DFT results

When orthorhombic TiNbGe2Si2 [#22] is calculated with PBEsol, the atomic volume is 15 Å³ per atom. In the lab, unstrained VN (Fm-3m) shows a volume of 8.79 Å³/atom (diffraction). When hexagonal VN [#194] (+1% biaxial strain in the (0001) plane) is calculated with PBEsol, the atomic volume is 8 Å³ per atom. We ran GFN1-xTB (tight binding) on trigonal InGa5As6 [#156] and found that its atomic volume is 24 Å³ per atom. When CdSe (P63mc) is measured, the volume is 28.05 Å³/atom (diffraction). We ran PBEsol on rock-salt CdSe and found that its atomic volume is 22 Å³ per atom.